First-principles data

Formula	Symmetry	Case	Functional	Remark	Result	observed
trigonal vanadium diselenide (VSe2)	P-3m1	-	rev-vdW-DF2	not the ground state	volume per atom 19.7 A^3/atom	-
orthorhombic VHfSi4	Amm2	sheared by +6.75% between the [100] and [010] axes	SCAN	-	density of states N(E) averaged over approximately E_F ± 0.2 eV 0.499 states/eV per atom	-
rocksalt mercury telluride	Fm-3m	starting from the P3121 structure	rSCAN	doubtful: the cell's symmetry or starting geometry may have kept it from a lower structure	density of states N(E) averaged over approximately E_F ± 0.4 eV 0.527 states/eV per atom	-
InOBr	Pmmn	-	PBE+D3(BJ)	-	lowest zone-centre optic mode frequency (negative when imaginary) 49.51 1/cm; mean electronic dielectric constant ε_∞ 4.205; directionally averaged long-wavelength refractive index 2.050	-
orthorhombic ZrHfGe2Se8	C222	-	r2SCAN meta-GGA	-	volume per atom 27.5 A^3/atom	-
GaAlP2	P3m1	-	GFN1-xTB (tight binding)	-	volume per atom 21.9 A^3/atom	-
orthorhombic NbTaO5	Pmn21	ε = +3% along [001], all other strain components zero	DFT (PBE)	-	calculated lowest direct band-gap energy E_dir 2.661 eV	-
rhombohedral AlInO3	R3m	-	TPSS	-	volume per atom 10.4 A^3/atom	-
Föppl-structure lithium peroxide	-	-	DFT (PBEsol)	-	volume per atom 8.0 A^3/atom	volume 8.37 Å³/atom (diffraction)
PdNi2	P63/mmc	at 7.5 GPa	DFT (PBEsol)	-	unit-cell parameter a 4.084 angstrom; cell length c 4.872 angstrom; density ρ 10.56 g/cm^3; mean nearest-neighbour distance 2.384 angstrom; shortest bond length from Pd to its first coordination sphere 2.358 angstrom; maximum first-shell bond length around palladium 2.654 angstrom	-
Zr3MnNi2Ge6	Immm	-	DFT (PBE)	-	unit-cell parameter a 5.368 angstrom; lattice constant b 7.987 angstrom; cell length c 17.69 angstrom	-
rhombohedral Al5PAs3Sb	R3m	-	PBE+D3	-	electron effective mass m* 0.33 m_e	-
nickel oxide (NiO)	-	two-dimensional crystal, +1.5% in-plane biaxial strain	HSE03	doubtful: the cells may be in different spin or electronic states, so their differences needn't come from the stated change	largest atomic spin magnetic moment 1.252 μ_B	-
cubic strontium zirconate	Pm-3m	P = 6 GPa	DFT (PBEsol)	-	unit-cell parameter a 4.087 angstrom; density ρ 5.517 g/cm^3; mean nearest-neighbour distance 2.213 angstrom; shortest bond length from Sr to its first coordination sphere 2.890 angstrom; maximum first-shell bond length around strontium 2.890 angstrom; change in cell volume -3.329 %	SrZrO3 (cubic perovskite, Pm-3m) at ambient pressure: a = 4.154 Å; SrZrO3 (cubic, Pm-3m) at ambient pressure: density 5.48 g/cm³ (theoretical density)
orthorhombic InNi2Sb	Pmn21	sheared by +5.4% between the [001] and [010] axes	DFT (PBEsol)	doubtful: the k-mesh, or the interpolation on it, may be too coarse	density of states N(E) averaged over approximately E_F ± 0.2 eV 0.393 states/eV per atom	-
Sr2NbTiO6	P4/mmm	at 16 GPa	DFT (PBEsol)	-	change in cell volume -7.082 %	-